{"formula": "ZrO2 (zirconium dioxide)", "sg": "Ccce", "case": "niobium dopant on a zirconium site (NbZr), +1.5% biaxial strain in the (110) plane, 1/8 doping", "xc": "WC", "net spin moment of the cell [μB]": 1, "largest spin moment on one atom [μB]": 0.760}
{"formula": "Si3GeC2O4", "sg": "C2", "case": "2D slab, 2 ML", "xc": "HSE06@PBE", "calculated band gap [eV]": 2.98}
{"formula": "SnHf3S6Se2", "case": "2D slab", "xc": "SCAN", "ionization energy [eV]": 6.49}
{"formula": "(110)-oriented NiTaSi surface", "sg": "F-43m", "case": "7.9 Å thick film", "xc": "PBEsol", "surface energy [J/m2]": 2.08}
{"formula": "ZnSnAs2", "sg": "R3m", "xc": "LDA", "density of states within about 0.4 eV of the Fermi level [states/eV per atom]": 0.105}
{"formula": "NbTaLi2O6", "sg": "R3", "case": "neutral niobium antisite on the tantalum site (NbTa), relative to the pure elements, supercell of 40 atoms", "xc": "PBE", "remark": "doubtful", "formation energy [eV]": 0.71}
{"formula": "In3GaP3As", "sg": "Cm", "case": "Zn substituting for In (site 2 of 3), 1 in 12", "xc": "PET-OMAD-S+D3(BJ) (machine-learned potential)", "substitution energy [eV]": 0.35}
{"formula": "(110)-oriented CsCl-type cesium bromide surface", "sg": "Pm-3m", "case": "12.0 Å thick film", "xc": "PBEsol", "surface energy [J/m2]": 0.15}
{"formula": "TiSi (titanium monosilicide)", "sg": "Cmmm", "case": "zirconium dopant on a titanium site (ZrTi), Zr doping level: 12.5%", "xc": "rev-vdW-DF2", "density of states within about 0.4 eV of the Fermi level [states/eV per atom]": 0.563}
{"formula": "(100)-oriented NbVO4 surface", "sg": "I-4m2", "case": "5.8 Å thick film", "xc": "PET-OMat-S (machine-learned potential)", "surface energy [J/m2]": 0.87}
{"formula": "PdAs2", "case": "(001) film, about 9 Å thick, with Sb for the outermost As", "xc": "PBEsol", "mean distance to the nearest neighbour [Å]": 2.472, "height between the outermost atoms [Å]": 7.818, "distance from a replaced site to the nearest atom of the rest of the film [Å]": 2.607}
{"formula": "Bi3SbS3Te3", "sg": "Pm", "case": "2D slab, layer number N = 1", "xc": "PBE+D3", "remark": "doubtful", "electron affinity [eV]": 4.67}
{"formula": "Mg4PbCaS6O24", "sg": "P-3", "xc": "r2SCAN", "volume [Å³/atom]": 12.6}
{"formula": "PbGeO2", "sg": "Pc", "xc": "LDA", "remark": "doubtful: it includes the strain energy of another functional's geometry", "formation energy [eV/atom]": -1.39}
{"formula": "CdP2 (cadmium diphosphide)", "sg": "I4_122", "xc": "r2SCAN", "lattice constant a [Å]": 7.754, "lattice constant c [Å]": 4.482, "experimental value": "a = 7.683, c = 4.46 Å (X-ray diffraction)"}
{"formula": "Cu", "sg": "Fm-3m", "xc": "r2SCAN+rVV10", "remark": "doubtful", "density of states within about 0.4 eV of the Fermi level [states/eV per atom]": 0.282}